Computed values

Crystal	Symmetry	Case	Method	Remark	Result	measured
CrAl3O6	R3	at 3 GPa	PET-OMat-S (machine-learned potential)	-	mean atomic volume 9.0 A^3/atom	-
La3ReO8	Cmcm	+1% uniaxial strain along [100], other dimensions held	MACE-MPA-0+D3(BJ) (machine-learned potential)	-	energy difference ΔE with respect to the unstrained lattice 0.938 meV atom⁻¹; longitudinal stress in uniaxial tension (+) or compression (−) 2.093 GPa	-
ReCaH9	No. 194	-	DFT-PBEsol	-	electron effective mass 1.59 m_e	-
BiTi2LaO6	No. 155	-	revTPSS	-	calculated band gap 0.00 eV	-
Sn2ZrBa3O9	No. 164	-	MACE-MPA-0 (machine-learned potential)	-	mean atomic volume 14.9 A^3/atom	-
Sn3Ge4SeTe6	No. 8	-	DFT-PBEsol	-	formation energy -0.19 eV atom⁻¹	-
VHfS3Se	-	two-dimensional (2D) nanosheet	rev-vdW-DF2	doubtful	work function φ 5.58 eV	-
CuAgS	No. 63	(001) biaxial strain, ε_∥ = +3%, ε_⊥ = 0	DFT-PBE	without LO-TO splitting	highest optical phonon frequency at Γ 311 cm⁻¹	-
MgMn3Te4	P-4m2	-	DFT-PBE	doubtful: it includes the strain energy of another functional's geometry	formation energy -0.29 eV atom⁻¹	-
GaIn2P3	No. 44	[010], [001] shear strain component = +6.75%	PBE+D3	-	energy difference ΔE with respect to the unstrained lattice 16.36 meV atom⁻¹; shear stress 3.239 GPa	-
LaYO3	Cm	-	DFT-PBEsol	doubtful: it includes the strain energy of another functional's geometry	formation energy -3.54 eV atom⁻¹	-
CrN	No. 139	-	DFT-PBE	-	mean atomic volume 8.9 A^3/atom	CrN (Fm-3m): volume 8.92 Å³/atom (diffraction)
NbNaS2	No. 194	(10-10) biaxial strain, ε_∥ = +3%, ε_⊥ = 0	DFT-PBEsol	-	calculated band gap 0.43 eV	-
L12 FeNi3	No. 221	pressure: 5 GPa	DFT-PBEsol	-	lattice parameter a 3.462 Å; theoretical density 9.280 g cm⁻³; average nearest-neighbor distance 2.448 Å; shortest Ni nearest-neighbour distance 2.448 Å; longest Ni–X distance (X = first-shell neighbor) 2.448 Å; volume change -2.096 %	FeNi3 (AuCu3 I type (L1_2), Pm-3m) at ambient pressure: a = 3.545 Å
B6AlSb7	No. 8	-	DFT-PBE	doubtful: the gap is so narrow that the bands may be inverted	hole effective mass (harmonic mean over directions) 0.222 m_e	-
Li2Cr3SeO8	R-3m	-	DFT-PBEsol	-	mean atomic volume 10.2 A^3/atom	-